Computed values

r²SCAN gives CaAl2Te4 (P4/nbm) (under biaxial strain of -1% in the (001) plane) a lattice constant a of 8.078 Å, a lattice constant c of 6.757 Å, a density of 4.552 g/cm³, a mean distance to the nearest neighbour of 2.737 Å, a shortest distance from Al to its first shell of neighbours of 2.620 Å and a longest distance from Al to its first shell of neighbours of 2.646 Å.
PBEsol gives AgZn2AlS4 (I-42m) a formation energy of -0.79 eV per atom.
PBEsol gives Rh2InSn3 (Fmm2) a volume of 19.3 Å³ per atom.
PBEsol gives ScAl5N6 (P3m1) (under biaxial strain of +1.5% in the (0001) plane) an energy relative to the unstrained cell of 5.491 meV/atom and a mean in-plane stress, positive in tension of 5.298 GPa.
r²SCAN predicts that Nb2TaMo3 (Cmm2) has a density of states within about 0.2 eV of the Fermi level of 0.714 states/eV per atom, a Drude plasma energy (mean over directions) of 6.862 eV and a resistivity times mean free path, ρλ (mean over directions) of 7.709 10⁻¹⁶ Ω m².
PBEsol gives A7 phosphorus an elastic constant C13 of 25.57 GPa, an elastic constant C33 of 81.62 GPa, an elastic constant C44 of 101.0 GPa, a Poisson's ratio (Hill average) of 0.128, a longitudinal speed of sound in a polycrystal of 6.785 km/s and a transverse speed of sound in a polycrystal of 4.432 km/s. Experiment gives P (white, I-43m) a Poisson's ratio of 0.335.
PBEsol gives rock-salt SrO (Fm-3m) (-2.4% uniaxial strain along [111]) (remark: without LO-TO splitting) a highest zone-center phonon frequency of 214 cm⁻¹. When unstrained SrO (Fm-3m) is measured, the highest zone-centre phonon is 227 cm⁻¹ (infrared dielectric response).
HSE12s predicts that Y2VCu3 (R-3m) has a calculated band gap of 0.00 eV.
r²SCAN predicts that La6IrO12 (R-3) (uniaxially strained by +2.4% along [0001], zero transverse strain) has a net magnetic moment of 0.16 μB per atom.
PBEsol predicts that HfCuSi2 (P4/nmm) (-2.4% biaxial strain in the (001) plane) has a volume of 14.4 Å³ per atom.
HSE06 predicts that CaIrPd (Imma) has a calculated band gap of 0.00 eV.
PBEsol predicts that tetragonal BaO2 (I4/mmm) has a calculated band gap of 2.10 eV.
PET-OMAD-S (machine-learned potential) gives Sc6Sb2PS3 (C2/m) a bulk modulus of 85 GPa.
PBEsol predicts that Ca2Pt3Si (R-3m) has an elastic constant C33 of 238.1 GPa, an elastic constant C44 of 35.79 GPa, a Drude plasma energy (mean over directions) of 4.904 eV, a Drude plasma energy (in the basal plane) of 3.934 eV, a Drude plasma energy (along c) of 6.418 eV and a resistivity times mean free path, ρλ (mean over directions) of 12.80 10⁻¹⁶ Ω m².
HSE06 predicts that AgBS2 (I-42d) has a formation energy of -0.32 eV per atom.
HSE06 predicts that B19 TiPd (Pmma) (+2.4% biaxial strain in the (100) plane, other dimensions held) (remark: without LO-TO splitting) has a highest zone-center phonon frequency of 213 cm⁻¹.
r2SCAN-L predicts that Hf2NiAu (P4mm) (remark: doubtful: it includes the strain energy of another functional's geometry) has a formation energy of -0.39 eV per atom.
r²SCAN predicts that Cd5S3Te2 (I-4m2) has a lowest optical phonon at the zone centre (negative if imaginary) of 28.20 cm⁻¹.
HSE06 gives Ba2Zn2SiPb (P-6m2) (sheared by +1.5% between the [1-100] and [11-20] axes) a lowest optical phonon at the zone centre (negative if imaginary) of 50.31 cm⁻¹.
B3LYP predicts that tetragonal yttrium oxyfluoride (P4/nmm) has a volume of 13.7 Å³ per atom. Experiment gives YOF (R-3m) a volume of 13.10 Å³/atom (diffraction).
SevenNet-0 (machine-learned potential) gives Nb4CuAl (I422) a volume of 16.7 Å³ per atom.
MACE-MPA-0 (machine-learned potential) predicts that PtNi3Si2 (P4mm) has a formation energy of -0.54 eV per atom.
r²SCAN predicts that NaScOsH6 (F-43m) (at a pressure of 8 GPa) has a volume of 7.9 Å³ per atom.
HISS+SOC gives Li2GeI4 (C2/m) a calculated band gap of 2.87 eV.